| Compound | Space group | System | experiment | Theory | Remark | Result |
|---|---|---|---|---|---|---|
| CuCNSe | P63mc | on the lattice of CuCNS | - | SCAN+rVV10 | - | absorption edge at α = 10 μm⁻¹ 3.249 eV; power reflection coefficient at 589 nm 19.48 %; refractive index n (λ = 589 nm) 2.580; optical extinction coefficient at a wavelength of 589 nm 0.002; refractive index n (λ = 193 nm) 1.459; optical extinction coefficient at a wavelength of 193 nm 0.961 |
| NaCd<sub>2</sub>InS<sub>4</sub> | Pmm2, #25 | - | - | B1WC | - | absorption edge at α = 10 μm⁻¹ 3.152 eV; power reflection coefficient at 589 nm 17.33 %; refractive index n (λ = 589 nm) 2.425; optical extinction coefficient at a wavelength of 589 nm 0.060; refractive index n (λ = 193 nm) 2.403; optical extinction coefficient at a wavelength of 193 nm 1.272 |
| ordered Rb<sub>2</sub>Na<sub>0.5</sub>Li<sub>0.5</sub>BP<sub>2</sub> | Cm, #8 | - | - | GW (G₀W₀@HSE06) | - | absorption edge at α = 10 μm⁻¹ 3.500 eV; power reflection coefficient at 589 nm 14.72 %; refractive index n (λ = 589 nm) 2.245; optical extinction coefficient at a wavelength of 589 nm 0.000; refractive index n (λ = 193 nm) 1.859; optical extinction coefficient at a wavelength of 193 nm 1.094 |
| CaSnC2O6 | R-3 | - | - | r²SCAN | - | absorption edge at α = 10 μm⁻¹ 4.000 eV; power reflection coefficient at 589 nm 10.49 %; refractive index n (λ = 589 nm) 1.958; optical extinction coefficient at a wavelength of 589 nm 0.000; refractive index n (λ = 193 nm) 2.106; optical extinction coefficient at a wavelength of 193 nm 0.544 |
| Cs<sub>2</sub>CaMgAg<sub>2</sub>S<sub>4</sub> | C222, #21 | - | - | HSE | - | absorption edge at α = 10 μm⁻¹ 4.231 eV; power reflection coefficient at 589 nm 12.03 %; refractive index n (λ = 589 nm) 2.062; optical extinction coefficient at a wavelength of 589 nm 0.000; refractive index n (λ = 193 nm) 1.947; optical extinction coefficient at a wavelength of 193 nm 1.304 |
| As<sub>4</sub>GeS<sub>8</sub> | F-43m, #216 | 4.5 GPa | - | TASK | - | absorption edge at α = 10 μm⁻¹ 2.176 eV; power reflection coefficient at 589 nm 38.12 %; refractive index n (λ = 589 nm) 4.207; optical extinction coefficient at a wavelength of 589 nm 0.287; refractive index n (λ = 193 nm) 1.458; optical extinction coefficient at a wavelength of 193 nm 2.236 |
| RuO<sub>4</sub> (ruthenium tetroxide) | C2/c, #15 | +0.75% uniaxial deformation along [100] | - | rev-vdW-DF2 | - | absorption edge at α = 10 μm⁻¹ 2.553 eV; power reflection coefficient at 589 nm 26.01 %; refractive index n (λ = 589 nm) 3.082; optical extinction coefficient at a wavelength of 589 nm 0.000; refractive index n (λ = 193 nm) 1.770; optical extinction coefficient at a wavelength of 193 nm 0.783 |
| BaAs3 | P21/c | - | - | HSE | - | absorption edge at α = 10 μm⁻¹ 1.988 eV; power reflection coefficient at 589 nm 39.44 %; refractive index n (λ = 589 nm) 4.232; optical extinction coefficient at a wavelength of 589 nm 0.760; refractive index n (λ = 193 nm) 1.677; optical extinction coefficient at a wavelength of 193 nm 2.425 |
| Y2ZnSnO6 | C2/m | at 5 GPa | - | r²SCAN | - | absorption edge at α = 10 μm⁻¹ 5.237 eV; power reflection coefficient at 589 nm 12.09 %; refractive index n (λ = 589 nm) 2.066; optical extinction coefficient at a wavelength of 589 nm 0.000; refractive index n (λ = 193 nm) 2.774; optical extinction coefficient at a wavelength of 193 nm 0.783 |
| Bi2O2Se | Immm | on the lattice of Bi2O2S | - | HSE | - | absorption edge at α = 10 μm⁻¹ 2.399 eV; power reflection coefficient at 589 nm 36.40 %; refractive index n (λ = 589 nm) 4.042; optical extinction coefficient at a wavelength of 589 nm 0.033; refractive index n (λ = 193 nm) 1.671; optical extinction coefficient at a wavelength of 193 nm 2.589 |
| Ca3Al3Sn2VO14 | P321 | - | - | r²SCAN | - | absorption edge at α = 10 μm⁻¹ 2.579 eV; power reflection coefficient at 589 nm 16.18 %; refractive index n (λ = 589 nm) 2.336; refractive index n (λ = 193 nm) 1.697; optical extinction coefficient at a wavelength of 193 nm 0.641 |
| rhombohedral lanthanum aluminate | R-3c, #167 | +3% [0001]/[11-20] shear strain | unstrained LaAlO3 (R-3c): refractive index 2 (at 1240 nm, spectroscopic ellipsometry) | HSE | - | absorption edge at α = 10 μm⁻¹ 6.221 eV; power reflection coefficient at 589 nm 11.65 %; refractive index n (λ = 589 nm) 2.037; optical extinction coefficient at a wavelength of 589 nm 0.000; refractive index n (λ = 193 nm) 2.746; optical extinction coefficient at a wavelength of 193 nm 0.290 |
| antifluorite K2ReCl6 | Fm-3m | - | - | MVS | not the ground state | absorption edge at α = 10 μm⁻¹ 3.783 eV; power reflection coefficient at 589 nm 9.613 %; refractive index n (λ = 589 nm) 1.899; optical extinction coefficient at a wavelength of 589 nm 0.000; refractive index n (λ = 193 nm) 1.737; optical extinction coefficient at a wavelength of 193 nm 0.687 |
| SiC (silicon carbide) | P3m1, #156 | -2% uniaxial deformation along [1-100] | unstrained SiC (moissanite): refractive index 2.65 (single crystal, synthetic gemstone) | mBJ | - | absorption edge at α = 10 μm⁻¹ 5.561 eV; power reflection coefficient at 589 nm 18.59 %; refractive index n (λ = 589 nm) 2.516; optical extinction coefficient at a wavelength of 589 nm 0.000; refractive index n (λ = 193 nm) 3.756; optical extinction coefficient at a wavelength of 193 nm 0.710 |
| CsCaSbCl<sub>6</sub> | P312, #149 | ε<sub>biax</sub> = -0.5% in the (0001) plane | - | DD-r2SCANH | - | absorption edge at α = 10 μm⁻¹ 5.997 eV; power reflection coefficient at 589 nm 6.471 %; refractive index n (λ = 589 nm) 1.682; optical extinction coefficient at a wavelength of 589 nm 0.000; refractive index n (λ = 193 nm) 1.841; optical extinction coefficient at a wavelength of 193 nm 2.001 |
| B<sub>6</sub>NP<sub>5</sub> | Pmm2, #25 | ε<sub>biax</sub> = -3% in the (001) plane | - | r²SCAN | - | absorption edge at α = 10 μm⁻¹ 3.727 eV; power reflection coefficient at 589 nm 26.32 %; refractive index n (λ = 589 nm) 3.107; optical extinction coefficient at a wavelength of 589 nm 0.014; refractive index n (λ = 193 nm) 4.250; optical extinction coefficient at a wavelength of 193 nm 2.550 |
| Na<sub>2</sub>CdBr<sub>4</sub> | Cmmm, #65 | -2.25% uniaxial deformation along [001] | - | r²SCAN | - | absorption edge at α = 10 μm⁻¹ 4.744 eV; power reflection coefficient at 589 nm 9.005 %; refractive index n (λ = 589 nm) 1.857; optical extinction coefficient at a wavelength of 589 nm 0.000; refractive index n (λ = 193 nm) 2.305; optical extinction coefficient at a wavelength of 193 nm 0.397 |
| PdGeS | Pca21 | -0.75% biaxial strain in the (010) plane | - | mBJ | - | absorption edge at α = 10 μm⁻¹ 1.131 eV; power reflection coefficient at 589 nm 51.89 %; refractive index n (λ = 589 nm) 5.064; optical extinction coefficient at a wavelength of 589 nm 2.310; refractive index n (λ = 193 nm) 1.481; optical extinction coefficient at a wavelength of 193 nm 1.788 |
| Pd<sub>2</sub>PtHg<sub>2</sub>O<sub>8</sub> | C2/m, #12 | - | - | r²SCAN | - | absorption edge at α = 10 μm⁻¹ 1.628 eV; power reflection coefficient at 589 nm 31.12 %; refractive index n (λ = 589 nm) 3.252; optical extinction coefficient at a wavelength of 589 nm 0.899; refractive index n (λ = 193 nm) 1.021 |
| AgRbSn<sub>2</sub>O<sub>3</sub> | R-3m, #166 | - | - | r²SCAN | - | absorption edge at α = 10 μm⁻¹ 2.205 eV; power reflection coefficient at 589 nm 24.66 %; refractive index n (λ = 589 nm) 2.921; optical extinction coefficient at a wavelength of 589 nm 0.367; refractive index n (λ = 193 nm) 1.640; optical extinction coefficient at a wavelength of 193 nm 0.835 |
| Li<sub>2</sub>AgF<sub>3</sub> | P-3m1, #164 | - | - | DFT-LDA | - | absorption edge at α = 10 μm⁻¹ 3.752 eV; power reflection coefficient at 589 nm 9.496 %; refractive index n (λ = 589 nm) 1.891; optical extinction coefficient at a wavelength of 589 nm 0.000; refractive index n (λ = 193 nm) 1.293; optical extinction coefficient at a wavelength of 193 nm 0.615 |
| MgAl2SnO6 | P-3m1 | - | - | r2SCANh | - | absorption edge at α = 10 μm⁻¹ 6.255 eV; power reflection coefficient at 589 nm 7.549 %; refractive index n (λ = 589 nm) 1.757; optical extinction coefficient at a wavelength of 589 nm 0.037; refractive index n (λ = 193 nm) 1.979; optical extinction coefficient at a wavelength of 193 nm 0.191 |
| Ag<sub>2</sub>HgSnS<sub>2</sub>Te<sub>2</sub> | Aem2, #39 | - | - | HSE | - | absorption edge at α = 10 μm⁻¹ 1.833 eV; power reflection coefficient at 589 nm 33.49 %; refractive index n (λ = 589 nm) 3.460; optical extinction coefficient at a wavelength of 589 nm 0.959; refractive index n (λ = 193 nm) 2.120; optical extinction coefficient at a wavelength of 193 nm 1.986 |
| 4H-tin disulfide | P6<sub>3</sub>mc, #186 | 8 GPa | SnS2 (CdI2 type, P-3m1) at ambient pressure: refractive index 2.72 (single crystal, at 2100 nm, in the basal plane, 300 K, reflectivity) | DD-RSH-CAM | - | absorption edge at α = 10 μm⁻¹ 3.065 eV; power reflection coefficient at 589 nm 26.15 %; refractive index n (λ = 589 nm) 3.093; optical extinction coefficient at a wavelength of 589 nm 0.001; refractive index n (λ = 193 nm) 3.243; optical extinction coefficient at a wavelength of 193 nm 2.028 |